Calculations on low quartz (SiO₂) with Tersoff (force field) yield a cell volume per atom of 13.7 Å^3/atom. In the lab, SiO2 (P3221) shows a volume of 12.58 Å³/atom (diffraction).
Calculations on a slab model of the (001) surface of In (film thickness ~11 Å) with DFT (PBEsol) yield a work function φ of 4.06 eV.
With DFT (PBEsol), we obtain for the (010) surface plane of HfSiO₄ (space group #65) (13.1 Å slab) a valence band maximum below the vacuum level of 7.19 eV.
With r2SCAN meta-GGA, we obtain for an Al substitutional on Si (site 1 of 4) in HfTi₃Si₄ (space group #6) (x_Al = 25%) a lattice constant a of 5.127 angstrom, a unit-cell parameter b of 3.687 angstrom, a c lattice constant of 6.705 angstrom, a mean distance between the dopant and its 9 nearest neighbours of 2.659 angstrom and an atomic volume change ΔΩ/Ω_0 of 3.296 %.
Calculations on Ti₂CoAuGe₂ (space group #31) with DFT (PBEsol) yield a minimum optical phonon frequency ω_min at the Γ point (imaginary modes negative) of 64.12 1/cm.
With DFT (PBE), we obtain for a neutral interstitial Li atom in ScInN₂ (space group #166) (+1.6% equibiaxial strain in (0001) ∥ cubic {111}, supercell size: 28 atoms) a calculated largest gap near E_F of 2.132 eV and a calculated energy separation between the highest filled and lowest empty states of 0.000 eV.
Calculations on P substituting for Se (site 2 of 4) in 4Hc-TaSe2 (space group P63mc) (1 in 24) with rev-vdW-DF2 yield a D(E) averaged from about 0.4 eV below to about 0.4 eV above E_F of 0.647 states/eV per atom.
Calculations on the (111) surface of C (space group Fd-3m) (12.3 Å film, hydrogen-capped) with DFT (PBE) (remark: doubtful) yield a calculated energy gap of 4.75 eV. Experiment gives bulk C (diamond, Fd-3m) a band gap of 5.47 eV.
With HSE06@PBE, we obtain for the (112̄0) surface plane of Zn₂SSe (space group #160) (5.8 Å slab) an EA of 3.40 eV.
With DFT (PBE), we obtain for CdZnTe₂ (space group #115) a lattice constant a of 4.509 angstrom, a c lattice constant of 6.444 angstrom, a density ρ of 5.488 g/cm3, an avg. NN distance r_NN of 2.736 angstrom and a mean separation ⟨d⟩ between tellurium and its 4 closest neighbors of 2.773 angstrom.
Calculations on the (010) surface of orthorhombic PdS2 (space group Pbca) (11.2 Å film) with DFT (PBEsol) yield a specific surface energy of 0.68 J m-2.
Calculations on rock-salt AgCl (space group #225) with PBE0@PBE yield a calculated energy gap of 3.12 eV. In experiments on it, the band gap is 3.0 eV.
Calculations on a Sb substitutional on Se (next to 3 V) in VTaSe₄ (space group #187) (biaxial ε_∥ = -0.8% on (0001), 25% Sb) with PBE+D3(BJ) yield a D(E) averaged from about 0.4 eV below to about 0.4 eV above E_F of 0.727 states/eV per atom, a spin polarization near the Fermi level of 9.47 %, a total spin magnetic moment of the cell of 1.047 Bohr magnetons and a largest local spin magnetic moment μ_spin of 1.007 Bohr magnetons.
With AM05, we obtain for a neutral Te-on-Sb antisite (site 1 of 3) in a sheet of BiSb3Te6 (20-atom cell, from the pure elements) (remark: doubtful: it includes the strain energy of another functional's geometry) a formation energy of 1.04 eV.
Calculations on a neutral Ga vacancy defect (site 2 of 3) in Ga₃AlAs₂Sb₂ (space group #25) (32-atom supercell, elemental reference states) with SevenNet-l3i5 (machine-learned potential) yield a formation energy of 1.40 eV.
With vdW-DF-cx, we obtain for a Se substitutional on P (next to 4 Al) in GaAl₄P₅ (space group #82) (1 out of 15) (remark: doubtful: it includes the strain energy of another functional's geometry) a substitution energy E_sub of 0.53 eV.
Calculations on the (11-20) surface of Ga3AlAs4 (space group R3m) (4.0 Å film) with DFT-LDA yield an EA of 3.78 eV.
Calculations on a neutral Ru vacancy in Ba3CaRu2O9 (space group P63/mmc) (30-atom cell, from the pure elements) with r2SCAN meta-GGA yield a formation energy of 8.68 eV.
With SevenNet-0 (machine-learned potential), we obtain for a sheet of SnGeBi2Sb2Te8 a ΔE_f of -0.22 eV per atom.
Calculations on a Zr substitutional on Nb in Ti₂TaNbRu₄ (space group #166) (1 out of 4) with vdW-DF-cx (remark: doubtful: it includes the strain energy of another functional's geometry) yield a substitution energy E_sub of -0.91 eV.
With HSE06@PBE, we obtain for a two-dimensional (2D) nanosheet of Ga₂TeSe (space group #156) (N = 4 layers) a calculated energy gap of 0.90 eV. When GaTe0.5Se0.5 (alloy, monoclinic, C2/m) is measured, the band gap is 1.8 eV (nanostructure, photoluminescence).
With PBE+rVV10L, we obtain for the (110) surface of BaSrO2 (space group P4/mmm) (5.4 Å film) a calculated direct gap E_g,dir of 1.526 eV.
Calculations on the (100) surface plane of TiGeSi (space group #43) (7.3 Å slab) with DFT (PBEsol) yield a D(E) averaged from about 0.2 eV below to about 0.2 eV above E_F of 0.791 states/eV per atom.
With DFT (PBEsol), we obtain for Al substituting for Pt (site 2 of 3) in PdPtTe2 (space group Pm) (12.5% Al) a D(E) averaged from about 0.4 eV below to about 0.4 eV above E_F of 0.263 states/eV per atom.